DFT results

crystal & symmetry & system & measured & theory & result \\
\hline
TiReSe$_4$ & P$\bar{6}$m2, hexagonal & P = 1.5 GPa & - & r2SCAN+rVV10 & computed band gap 0.00 eV \\
AgAl & P$\bar{6}$m2, hexagonal & - & AgAl (R-3m): volume 17.18 Å³/atom (diffraction) & r2SCAN & volume 16.4 Å³/atom \\
chalcopyrite AgGaS2 & I-42d & +2% biaxial strain in the (001) plane, other dimensions held & unstrained AgGaS2 (chalcopyrite, I-42d): band gap 2.7 eV (298 K) & HSE06@PBE & computed smallest direct gap 2.004 eV \\
strontium hafnate & Imma, orthorhombic & uniaxial [100] strain of +0.5% & - & PET-MAD-S 1.6 (machine-learned potential) & volume 13.7 Å³/atom \\